Computed values

Crystal & Symmetry & System & experimental value & Functional & Cell volume per atom [Å³ per atom] \\
\hline
intermetallic MnNi$_{5}$ & P2/m, No. 10 & - & - & MEAM (force field) & 11.2 \\
intermetallic K$_{2}$SrLa$_{3}$Ca$_{6}$ & I4mm, No. 107 & - & - & r2SCAN & 47.4 \\
intermetallic PdAuIn$_{2}$ & P$\bar{3}$m1, No. 164 & biaxial ε$_{∥}$ = +1.5%, (0001) plane & - & HSE12 & 21.9 \\
Mn3GaN & Pm-3m & - & volume = 11.85 Å³/atom (diffraction) & r2SCAN+rVV10 & 12.2 \\
MgNb2Ni3 & P4/mmm & +1.6% biaxial strain in the (001) plane & - & r2SCAN & 14.1 \\
Mg6Se4TeS & Cm & - & - & r2SCAN & 26.8 \\
Zr2Al & I4/mcm & - & - & PBEsol & 20.4 \\
Ta4ZnC2P & P-6m2 & - & - & HSE06 & 13.9 \\